NaCaLaH6 (space group P-6)
functional: r2SCAN+rVV10
ΔH_f: -0.60 eV atom⁻¹

TiO2 (space group Pmmn)
functional: r2SCAN+rVV10
ΔH_f: -3.31 eV atom⁻¹
observed: TiO2 (phase not stated): formation enthalpy -939.7 kJ/mol (298.15 K)

GeNbS4 (space group C2/m, #12)
functional: r²SCAN
ΔH_f: -0.72 eV atom⁻¹

Ruddlesden-Popper Sr2HfO4 (space group I4/mmm, #139)
functional: HSE06
ΔH_f: -3.23 eV atom⁻¹

PdSbPo (space group R3, #146)
functional: PBEsol
ΔH_f: -0.31 eV atom⁻¹

BiSBr (bismuth sulfobromide) (space group Pmmn, #59)
functional: HSE06+D3
ΔH_f: -0.54 eV atom⁻¹
observed: BiSBr (Pnma): formation enthalpy -0.581 eV per atom (give or take 0.02, at 298 K, from decomposition pressures)

Au4Sn5 (space group R3m, #160)
functional: r2SCAN+rVV10
ΔH_f: -0.09 eV atom⁻¹

Li2RhSi2 (space group I4/mmm)
functional: r²SCAN
ΔH_f: -0.15 eV atom⁻¹

MgGa2 (space group Imma, #74)
functional: r²SCAN
ΔH_f: -0.11 eV atom⁻¹
observed: MgGa2 (phase not stated): formation enthalpy -0.09575 eV/atom (derived from measured fusion and liquid mixing enthalpies, fusion and mixing calorimetry)

KAlHF3 (space group P4bm, #100)
functional: r2SCAN+rVV10
ΔH_f: -2.82 eV atom⁻¹

P2S (space group C2221)
functional: r2SCAN+rVV10
ΔH_f: 0.00 eV atom⁻¹
observed: P4S2 (phase not stated): formation enthalpy -104 kJ/mol, or -0.1796 eV/atom (298 K)

Hg6TaTe4F9 (space group R3)
functional: r²SCAN
ΔH_f: -1.68 eV atom⁻¹

perovskite potassium magnesium fluoride (space group Pm-3m, #221)
functional: HSE06
ΔH_f: -3.42 eV atom⁻¹

CdZnS2 (space group P-4m2)
functional: r²SCAN
ΔH_f: -0.88 eV atom⁻¹

CsTa3Te3 (space group Immm)
functional: r2SCAN+rVV10
ΔH_f: -0.46 eV atom⁻¹

Mo2GaC MAX phase
functional: r²SCAN
ΔH_f: -0.13 eV atom⁻¹

PtGa2 (space group Cmce, #64)
functional: r2SCAN+rVV10
ΔH_f: -0.56 eV atom⁻¹

Li2PdTe (space group Fm-3m, #225)
functional: r²SCAN
ΔH_f: -0.65 eV atom⁻¹

low carnegieite (NaAlSiO4)
functional: r2SCAN+rVV10
ΔH_f: -2.98 eV atom⁻¹
observed: NaAlSiO4 (nepheline, P63): formation enthalpy -2092.1 kJ/mol (298 K, from the elements, adjusted for consistency with phase equilibria)

BaSrBe4P4 (space group P4/mmm, #123)
functional: r²SCAN
ΔH_f: -0.85 eV atom⁻¹

SrCaPb2S4 (space group P4/nmm)
functional: r²SCAN
ΔH_f: -1.55 eV atom⁻¹

SiICl (space group P21/m, #11)
functional: HSE06+D3
ΔH_f: -0.70 eV atom⁻¹

NaAlH4 (sodium alanate) (space group P-6, #174)
functional: r²SCAN
ΔH_f: -0.17 eV atom⁻¹
observed: NaAlH4 (I41/a): formation enthalpy -116 kJ/mol

CsGeI2Br (space group Cm)
functional: r2SCAN+rVV10
ΔH_f: -1.03 eV atom⁻¹